As measured, Li (Im-3m) has a volume of 21.63 Å³/atom (293 K, diffraction).
Task: estimate the HSE06 hybrid DFT result for Li (space group Im-3m).
Answer: mean atomic volume 20.7 Å^3/atom

When MnPSe3 (R-3) is measured, a = 6.38, c = 20.023 Å (295 K, powder X-ray diffraction).
Task: estimate the PBE+U result for MnPSe3 (space group R-3).
Answer: length of lattice vector a 6.469 Å and cell length c 23.158 Å

Experiment gives GaP (F-43m) a smallest direct gap of 2.9 eV (0 K).
Q: What does vdW-DF2 give for zinc-blende GaP (space group F-43m, #216)?
A: The theoretical smallest direct gap is 0.78 eV.

Q: What does r²SCANh give for cesium arsenide (Cs3As) (space group P63cm, #185)?
A: The theoretical smallest direct gap is 0.72 eV.

In the lab, MnTe2 (Pa-3) shows an ordered moment of 5 μB (cubic, for Mn, 4.2 K).
Task: estimate the RPBE result for pyrite-type MnTe2.
Answer: Mn spin moment 4.18 μB

Task: estimate the MS2 result for beta-AuTi3.
Answer: Ti spin moment 0.00 μB

Experiment gives CoTiSb (F-43m) a = 5.883 Å (C1b half-Heusler, X-ray powder diffraction).
Task: estimate the BEEF-vdW result for half-Heusler CoTiSb.
Answer: length of lattice vector a 5.907 Å

As measured, GaPd (P213) has a = 4.88 Å (FeSi type (B20)).
Q: What does HSEsol give for FeSi-type GaPd?
A: The length of lattice vector a is 4.861 Å.

Q: What does RPBE give for LaNiO2 (space group P4/mmm)?
A: The C33 is 225 GPa, the C44 is 32.6 GPa and the C66 is 74.4 GPa.

In the lab, Re2C (P63/mmc) shows a = 2.842, c = 9.858 Å (powder XRD).
Q: What does optB86b-vdW give for Re2C (space group P63/mmc)?
A: The length of lattice vector a is 2.851 Å and the cell length c is 9.869 Å.

Measurements on KIO3 (triclinic, P1) find a refractive index of 1.7 (single crystal, at 500 nm, least principal value).
Task: estimate the GGA-PBE result for rhombohedral KIO3 (remark: of the electrons alone, at long wavelengths).
Answer: optical refractive index 1.86 and birefringence 0.128

Experimentally, SnZnCu2S4 (I-4) has a volume of 20.02 Å³/atom (293 K, diffraction).
Q: What does PBE+D3 give for kesterite SnZnCu2S4?
A: The mean atomic volume is 19.6 Å^3/atom.